Calculated properties

Crystal, Symmetry, Case, Method, Remark, Maximum zone-center phonon frequency (no LO-TO splitting) [cm-1], experiment
HgZnS2, R3m, -, DFT (PBEsol), without LO-TO splitting, 324, -
Ba2ULi2S5, C2/m, -, PET-OMat-S+D3(BJ) (machine-learned potential), without LO-TO splitting, 488, -
Hf2CrNi, P4/mmm, -, DFT (PBEsol), without LO-TO splitting, 233, -
V4IrNi3, R-3m, -, MACE-MPA-0 (machine-learned potential), without LO-TO splitting, 251, -
VRuMn2, P4/mmm, -, DFT (PBEsol), not the ground state; without LO-TO splitting, 314, -
α-Ta2C, P-3m1, -, DFT (r2SCAN), without LO-TO splitting, 652, -
rutile MgF2, P42/mnm, -, DFT (r2SCAN), without LO-TO splitting, 526, highest zone-centre phonon = 515 cm⁻¹ (polarized Raman scattering at room temperature)
Ca2Ni4AgBi3, P-4m2, -, DFT (PBEsol), without LO-TO splitting, 223, -
InBN2, P3m1, -, DFT (PBEsol), without LO-TO splitting, 1136, -
WCoNiCu, Pmmm, -, DFT (PBEsol), without LO-TO splitting, 259, -
W5Co2Ni5, C2/m, -, PET-OMat-S (machine-learned potential), without LO-TO splitting, 239, -
CsCl-type RuGa, -, "(001) biaxial strain, ε = -0.75%", PET-OMAD-S (machine-learned potential), without LO-TO splitting, 227, -
AgSbS16F6, C2/c, under an applied pressure of 0.5 GPa, r2SCAN+D3(BJ), without LO-TO splitting, 648, -
Zn2Ti2SnO8, C2/m, -, DFT (PBEsol), without LO-TO splitting, 677, -
Zr4HfVN6, C2/m, -, DFT (PBEsol), without LO-TO splitting, 764, -
Pb3CdTe4, R-3m, -, DFT (PBEsol), without LO-TO splitting, 119, -
NaNiTl2F6, I4/mmm, -, SevenNet-0 (machine-learned potential), doubtful; without LO-TO splitting, 414, -
PbHgS2, C2/m, -, MACE-MPA-0 (machine-learned potential), without LO-TO splitting, 228, -
C3H5N3O8, Cmc21, under an applied pressure of 4 GPa, rVV10, without LO-TO splitting, 3144, -
P2S2Se, Immm, -, PET-OMat-S (machine-learned potential), without LO-TO splitting, 342, -
Na2LiSbSe4, I-4, -, PET-OMat-S (machine-learned potential), without LO-TO splitting, 371, -
Ta4Mo3, P6/mmm, -, hybrid DFT (HSE06), without LO-TO splitting, 316, -
Ag3CuAl4, Pmmm, -, PET-OMat-S (machine-learned potential), without LO-TO splitting, 288, -
UAl2, Fd-3m, "under uniaxial strain of +2.4% in the [001] direction, other dimensions fixed", DFT (PBEsol), without LO-TO splitting, 434, -